Computed values

[MACE-MPA-0 (machine-learned potential)] FeZn6Ga6 (space group C2/m) (remark: doubtful: it relaxed to a cell whose proportions differ from the given one's by over 8%): mean atomic volume = 15.9 Å^3/atom
[r²SCAN] CaPt3B (space group P4mm): mean atomic volume = 15.7 Å^3/atom
[GGA-PBEsol] La2V2C3 (space group C2/m): mean atomic volume = 15.5 Å^3/atom
[HSE] InAl3As2P2 (space group P3m1), [11-20] axis strained uniaxially by -1.5%: mean atomic volume = 22.7 Å^3/atom
[r²SCAN] SrVCoP2 (space group I-4m2) (remark: doubtful): mean atomic volume = 18.0 Å^3/atom
[rVV10] C10H8As3O6V (space group C2): mean atomic volume = 13.0 Å^3/atom
[r²SCAN] Fe5CoZn2 (space group Pbam): mean atomic volume = 12.0 Å^3/atom
[MACE-MPA-0 (machine-learned potential)] MnFeNi4 (space group Pmmm): mean atomic volume = 11.5 Å^3/atom
[GGA-PBEsol] SrCaAgMg (space group P21/m): mean atomic volume = 30.7 Å^3/atom
[r²SCAN] ScHf2NbO8 (space group I-4m2): mean atomic volume = 12.8 Å^3/atom
[GGA-PBEsol] Cu2HgZrS2Te2 (space group C2): mean atomic volume = 24.6 Å^3/atom
[r²SCAN] NiAs-type VS, at p = 2.5 GPa: mean atomic volume = 13.1 Å^3/atom; vs measured: VS (P63/mmc) at ambient pressure: volume 14.21 Å³/atom (diffraction)
[GGA-PBEsol] FePd2Au (space group P4/mmm), parallel spins: mean atomic volume = 14.5 Å^3/atom
[PET-OMat-S+D3(BJ) (machine-learned potential)] MgVI4 (space group P2/m): mean atomic volume = 31.8 Å^3/atom
[AM05] TiMn4Mo (space group F-43m): mean atomic volume = 12.0 Å^3/atom
[HSE06+D3] SiHCl3 (space group P63), at p = 2 GPa: mean atomic volume = 22.2 Å^3/atom
[HSE06+D3] C2H6N10O2 (space group P-1), (001)-plane biaxial strain: -2%: mean atomic volume = 8.7 Å^3/atom; vs measured: unstrained C2H6N10O2 (P-1): volume 8.77 Å³/atom (298 K, diffraction)
[r²SCAN] CuPtNi2Al2 (space group Amm2), [001] axis strained uniaxially by -1.6%: mean atomic volume = 12.4 Å^3/atom
[HSE06+D3] Bi5SbS4Te5 (space group P3m1): mean atomic volume = 30.5 Å^3/atom
[HSE] Y3LuSc2O9 (space group P3m1): mean atomic volume = 12.5 Å^3/atom
[SevenNet-l3i5 (machine-learned potential)] Hg3Zn3Se5Te (space group P3m1): mean atomic volume = 28.1 Å^3/atom
[r²SCAN] Au5PbGe (space group P4/mmm): mean atomic volume = 19.9 Å^3/atom
[SG4] alpha-Ti: mean atomic volume = 16.8 Å^3/atom; vs measured: volume 17.66 Å³/atom (diffraction)
[vdW-DF-cx] C2H4Sb4 (space group P21/c): mean atomic volume = 18.0 Å^3/atom
[rVV10] HfZrVS6 (space group Cm), spins alternating (001) planes: mean atomic volume = 21.4 Å^3/atom
[GGA-PBEsol] CaNi2Sb2 (space group C2/m): mean atomic volume = 19.8 Å^3/atom
[GGA-PBEsol] CdGeTeO6 (space group P-31m): mean atomic volume = 12.8 Å^3/atom
[r2SCAN+SOC] HfTi5C4 (space group P3m1), at p = 12 GPa: mean atomic volume = 11.9 Å^3/atom
[HSE] Pd2AsTe3 (space group P-3m1): mean atomic volume = 23.0 Å^3/atom
[r²SCAN] Pb2Sn2MgTe5 (space group R3m): mean atomic volume = 32.2 Å^3/atom
[LAK] Ge7Si (space group P-4m2): mean atomic volume = 23.7 Å^3/atom
[GGA-PBEsol] Pd3Pb4 (space group C2/m): mean atomic volume = 22.3 Å^3/atom